First-principles data

compound; symmetry; system; theory; remark; result; experimental value
HfTiSe2Te2; Pm; +1.5% isotropic strain within the (100) plane; HSE06+D3(BJ); -; "density of states within about 0.2 eV of the Fermi level 0.157 states/eV per atom; energy relative to the unstrained cell 4.025 meV/atom; mean in-plane stress, positive in tension 1.661 GPa"; -
Ba2ScO3F; P4/nmm; -; HSE06; -; "density 5.487 g/cm³; mean distance to the nearest neighbour 2.288 Å; lattice constant a 4.133 Å; lattice constant c 13.70 Å; mean distance from the Sc site to its 5 nearest neighbours 2.068 Å"; -
indium orthovanadate; Cmcm; -; PET-OMat-S (machine-learned potential); without LO-TO splitting; top optical phonon 897 cm-1; highest zone-centre phonon = 918 cm⁻¹ (Raman)
TaMo2; Cmcm; using the WMo2 cell parameters; r2SCAN; -; phonon-limited resistivity at 300 K 4.8 μΩ cm; -
NaPSe2; R-3m; -; HSE06; -; energy of formation -0.34 eV/atom; -
CdZn3S3Se; R3m; -; Stillinger-Weber (force field); -; volume 21.8 Å³/atom; -
BaAgBr6; R-3m; -; PBEsol; -; lowest optical phonon at the zone centre (negative if imaginary) 12.71 cm⁻¹; -
PdIn2; I4/mcm; -; optB88-vdW; -; energy of formation -0.37 eV/atom; -
CoAlCu; I4mm; -; MACE-MPA-0 (machine-learned potential); -; lowest optical phonon at the zone centre (negative if imaginary) 178.0 cm⁻¹; -
Zr3TiBi2P2; P3m1; -; r2SCAN; -; lowest optical phonon at the zone centre (negative if imaginary) 70.34 cm⁻¹; -
TiTa2VC2; Pm; -; r2SCAN+SOC; -; volume 12.8 Å³/atom; -
Ca2VAsO7; Cm; uniaxial [100] strain of +1%; PBEsol; -; theoretical smallest direct gap 3.712 eV; -
Na2MgZrSe4; P2/m; +0.5% isotropic strain within the (010) plane; PBEsol; -; volume 22.8 Å³/atom; -
VGeBi; I4mm; -; HSE06; -; bulk modulus 82 GPa; -
MgCd2Te3; P3m1; -; M06; -; theoretical smallest direct gap 2.266 eV; -
CaBeSi2N4; I-4; -; r2SCAN; -; static permittivity 22.4; -